Computed values

cubic ZrMnCoNi [#216] was studied in phonons alone in PBEsol, with the spins held in order, at 300 K, where its resistivity due to electron-phonon scattering at 300 K equals 32.51 μΩ·cm and its phonon-limited electron MFP at 300 K equals 2.6 nm.
Within r2SCAN+rVV10, SrZnCl4 [I41/a] is found to have a formation energy from the elements of -2.19 eV per atom.
monoclinic RbKWO4 [#12] was studied in PBEsol, where its computed electronic band gap equals 4.57 eV.
Measurements on HfGeTe4 (Cmc21) find an optical gap of 0.6 eV (assuming an indirect gap, at room temperature, from a Tauc plot of absorption). orthorhombic HfGeTe4 [#36] was studied in HSE06, where its computed electronic band gap equals 0.78 eV.
CsZn4Sb3 [P-43m] was studied in r2SCAN, where its atomic volume equals 32.4 A^3/atom.
orthorhombic zirconium oxysulfate [#36] was studied in r2SCAN+D4, where its density ρ equals 3.00 g cm⁻³ and its decomposition energy ΔE_d (compound minus competing phases) equals 19 meV per atom.
Within PBEsol, cubic HfTc2Al [#225] is found to have an atomic volume of 15.3 A^3/atom.
Within r2SCAN+rVV10, cubic SbTe [#225] is found to have a density ρ of 6.73 g cm⁻³, a decomposition energy ΔE_d (compound minus competing phases) of 139 meV per atom, a cohesive energy (E_coh) of 2.62 eV per atom and a density of states at the Fermi level of 0.59 per eV per atom.
orthorhombic LuMnFe2Be2 [#65] was studied in PBE, where its total magnetic moment per atom equals 0.76 Bohr magnetons per atom.
tetragonal bismuthyl iodide was studied in r2SCAN+D4 (remark: without LO-TO splitting), where its maximum zone-center phonon frequency (no LO-TO splitting) equals 449 cm^-1.
In experiments on YAuPb (F-43m), the volume is 25.39 Å³/atom (diffraction). MgAgAs-type YAuPb was studied in r2SCAN, where its atomic volume equals 26.2 A^3/atom.
Within r2SCAN+D4, grumiplucite (Bi2HgS4) is found to have a DOS effective mass of electrons m_de of 0.31 m_e, a minimum energy separation to the next conduction band for states near the CBM of 0.50 eV, a minimum directional electron effective mass of 0.24 m_e, a largest principal value of the conduction-band effective mass tensor of 0.54 m_e, an energy separation to the next conduction band at the CBM of 0.58 eV and a DOS effective mass m_d* for holes of 0.78 m_e.
Within r2SCAN, trigonal Ag3BrCl2 [#164] is found to have an electronic dielectric constant of 4.78, a min. optical phonon freq. of 39 cm^-1, a highest Γ-point phonon frequency including LO–TO splitting of 187 cm^-1 and an in-phase vibration frequency of Ag and its periodic replicas of 72 cm^-1.
hexagonal ordered W0.25Mo0.75C [#187] was studied in r2SCAN, from the Fermi surface, where its average plasma frequency ω_p equals 3.91 eV.
monoclinic Ti(SCN)2Cl2 [#13] was studied in r2SCAN+D4, where its computed electronic band gap equals 1.75 eV.
orthorhombic CsNaTiO3 [#63] was studied in GW (G₀W₀@r2SCAN), where its computed electronic band gap equals 5.99 eV.